Task: estimate the DFT-LDA result for the (100) facet of scandium tantalate (ScTaO4) (No. 119) (t_film = 3.9 Å).
Answer: VBM depth below vacuum 7.64 eV

Q: What does rSCAN give for the (11-20) surface of GaAlP2 (P3m1) (3.8 Å film)?
A: The VBM depth below vacuum is 6.17 eV.

Task: estimate the PBE+D3 result for a (0001)-oriented β-silicon nitride surface (No. 176) (t_film = 7.3 Å).
Answer: VBM depth below vacuum 5.76 eV

Task: estimate the rev-vdW-DF2 result for a sheet of ordered Hf0.5Zr0.5S2 (No. 12) (1L).
Answer: VBM depth below vacuum 6.60 eV

When GaSe (P-6m2) is measured, the ionisation energy is 5.4 eV (ultraviolet photoemission in ultrahigh vacuum).
Task: estimate the DFT-LDA result for a sheet of 2H beta-gallium(II) selenide (1L).
Answer: VBM depth below vacuum 6.08 eV

Q: What does HSE06@PBE give for a (010)-oriented Ge2N2O surface (No. 36) (t_film = 5.8 Å)?
A: The VBM depth below vacuum is 7.28 eV.

Q: What does DFT-LDA give for a sheet of bismuth(III) sulfide (Bi2S3) (No. 166) (2-layer slab)?
A: The VBM depth below vacuum is 6.33 eV.

Q: What does HSE06@PBE give for a (100)-oriented ordered Ge0.5Si0.5O2 surface (No. 31) (t_film = 5.6 Å)?
A: The VBM depth below vacuum is 9.40 eV.

Q: What does PBE+D3(BJ) give for a sheet of ordered GaTe0.5Se0.5 (No. 160) (1L) (remark: doubtful)?
A: The VBM depth below vacuum is 5.05 eV.

Q: What does r²SCAN+D4 give for a sheet of BiSbTe3 (No. 160) (1L) (remark: doubtful)?
A: The VBM depth below vacuum is 5.26 eV.

Q: What does r2SCAN meta-GGA give for a sheet of Mo3Se5Te (Cm) (1 layer) (remark: doubtful)?
A: The VBM depth below vacuum is 5.25 eV.

Q: What does DFT (PBEsol) give for a neutral missing Te atom (VTe) (site 1 of 3) in a sheet of ordered Sb2Se0.5Te2.5 (supercell of 20 atoms) (remark: doubtful)?
A: The VBM depth below vacuum is 4.63 eV.

Task: estimate the HSE06 hybrid DFT result for a (100)-oriented ordered InTe0.5S0.5 surface (No. 31) (t_film = 4.2 Å).
Answer: VBM depth below vacuum 5.68 eV

Task: estimate the PBE+D3 result for the (11-20) surface of Zn5S3Se2 (R3m) (5.8 Å film).
Answer: VBM depth below vacuum 6.06 eV

Task: estimate the DFT-LDA result for a (100)-oriented β-lithium gallium oxide surface (t_film = 13.5 Å).
Answer: VBM depth below vacuum 6.04 eV

Q: What does DFT-LDA give for a sheet of BiSbSe3 (No. 160) (3-layer slab)?
A: The VBM depth below vacuum is 5.47 eV.

Q: What does rSCAN give for a sheet of BiSbSeTe2 (No. 160) (2-layer slab) (remark: doubtful)?
A: The VBM depth below vacuum is 5.08 eV.

Task: estimate the r2SCAN meta-GGA result for a (11-20)-oriented ordered Cd0.5Zn0.5Se surface (No. 160) (t_film = 10.3 Å).
Answer: VBM depth below vacuum 5.94 eV

Q: What does DFT (PBEsol) give for the (11-20) surface of CoAlO3 (R-3) (7.2 Å film)?
A: The VBM depth below vacuum is 5.90 eV.

Task: estimate the DFT-LDA result for a sheet of Ge2SbAlSe5 (P3m1) (1 layer) (remark: doubtful).
Answer: VBM depth below vacuum 5.04 eV

Task: estimate the rSCAN result for the (001) facet of cadmium(II) chloride (CdCl2) (No. 58) (t_film = 5.8 Å).
Answer: VBM depth below vacuum 7.66 eV

Task: estimate the DFT-LDA result for a (10-10)-oriented ordered CuGa0.5Al0.5O2 surface (No. 164) (t_film = 10.1 Å).
Answer: VBM depth below vacuum 5.32 eV

Task: estimate the DFT (PBEsol) result for the (110) facet of titanium(IV) sulfide (TiS2) (No. 122) (t_film = 9.6 Å) (remark: doubtful: the cells may differ in a second way, such as a distortion that only some of them made, so their differences needn't come from the stated change).
Answer: VBM depth below vacuum 6.46 eV

Q: What does DFT (PBEsol) give for a (010)-oriented Si4C3Ge surface (No. 8) (t_film = 8.0 Å)?
A: The VBM depth below vacuum is 4.82 eV.

Q: What does r²SCAN+rVV10 give for a sheet of zinc dichloride (ZnCl2) (No. 166) (2-layer slab)?
A: The VBM depth below vacuum is 8.19 eV.

Task: estimate the DFT (PBE) result for the (110) surface of Sc3InAlN5 (I4mm) (8.9 Å film).
Answer: VBM depth below vacuum 3.87 eV

Q: What does DFT (PBE) give for a (100)-oriented tetragonal zirconium dioxide surface (t_film = 3.6 Å)?
A: The VBM depth below vacuum is 5.99 eV.

Q: What does DFT-LDA give for a sheet of ordered BiSbSe0.5Te2.5?
A: The VBM depth below vacuum is 5.34 eV.

Q: What does DFT (PBE) give for the (11-20) surface of Ga3P2As (P3m1) (5.9 Å film)?
A: The VBM depth below vacuum is 5.27 eV.

Q: What does DFT (PBE) give for the (10-10) surface of ScInGa2O6 (P-3m1) (8.6 Å film)?
A: The VBM depth below vacuum is 6.26 eV.

Q: What does r2SCAN meta-GGA give for a (11-20)-oriented In3P2As surface (No. 156) (t_film = 4.2 Å)?
A: The VBM depth below vacuum is 5.51 eV.

Task: estimate the HSE06@PBE result for a sheet of CaH4CdO4 (No. 10) (1L).
Answer: VBM depth below vacuum 5.90 eV